Sb3Se2 in R-3m; r2SCAN+rVV10; volume per atom: 28 Å3/atom
AlSc5Sn3 in P63/mcm; r2SCAN; volume per atom: 22 Å3/atom
Cr2Fe3O24P6Te in R3; r2SCAN+U; volume per atom: 12 Å3/atom
AuF4O2 in P-1; r2SCAN+rVV10; volume per atom: 14 Å3/atom
triclinic As2Cu4O9; r2SCAN+U; volume per atom: 12 Å3/atom; vs expt.: volume 12.00 Å³/atom (diffraction)
Ag3AuHf4 in P4mm; r2SCAN; volume per atom: 19 Å3/atom
HgI6Rb in C2/m; r2SCAN+rVV10; volume per atom: 46 Å3/atom
PdPtSb2Sc2 in Pm; r2SCAN; volume per atom: 21 Å3/atom
Cu4F7Tl in Immm; r2SCAN; volume per atom: 13 Å3/atom
MgNiCo3O8 in R-3m; r2SCAN+U; volume per atom: 10 Å3/atom
HfNbNiSi2 in C2/m; r2SCAN; volume per atom: 15 Å3/atom
CsF4Hg in C2/c; r2SCAN; volume per atom: 20 Å3/atom
RbSe2V in Fddd; r2SCAN+rVV10; volume per atom: 30 Å3/atom
LaPr2SmO4Se3 in Amm2; r2SCAN; volume per atom: 20 Å3/atom
C6H14O6 in P21; r2SCAN+rVV10; volume per atom: 7 Å3/atom; vs expt.: volume 7.64 Å³/atom (100 K, diffraction)
ordered PoSe1.5S0.5 in C2/m; r2SCAN+rVV10; volume per atom: 29 Å3/atom
Ca2InP2Rh5 in P4/mbm; r2SCAN; volume per atom: 16 Å3/atom
F8OPSb in P21/c; r2SCAN+rVV10; volume per atom: 14 Å3/atom
Cu2OSc6 in P21/c; r2SCAN; volume per atom: 18 Å3/atom
HPPaRu in P4/nmm; r2SCAN; volume per atom: 14 Å3/atom
TlCoUSe3 in Cmcm; r2SCAN+rVV10; volume per atom: 26 Å3/atom
NbGa in I41/amd; r2SCAN; volume per atom: 17 Å3/atom
C5H12ClN in P21/c; r2SCAN+rVV10; volume per atom: 9 Å3/atom; vs expt.: volume 9.21 Å³/atom (173 K, diffraction)
C7H6ClNO4S in P-1; r2SCAN+rVV10; volume per atom: 11 Å3/atom; vs expt.: volume 11.39 Å³/atom (298 K, diffraction)
InK3S6Y2 in C2/m; r2SCAN+rVV10; volume per atom: 25 Å3/atom
AlGdNi in P-62m; r2SCAN; volume per atom: 18 Å3/atom
Al4BaGa3 in P4/mmm; r2SCAN; volume per atom: 21 Å3/atom
MnNi3 in Cmmm; r2SCAN; volume per atom: 11 Å3/atom; vs expt.: MnNi3 (Pm-3m): volume 11.60 Å³/atom (diffraction)
hcp La; r2SCAN; volume per atom: 38 Å3/atom; vs expt.: La (Fm-3m): volume 37.03 Å³/atom (diffraction)
PSb in C2/m; r2SCAN+rVV10; volume per atom: 26 Å3/atom
HfMg2Sn in P4/mmm; r2SCAN; volume per atom: 21 Å3/atom
Heusler Ru2NbGa in Fm-3m; r2SCAN; volume per atom: 15 Å3/atom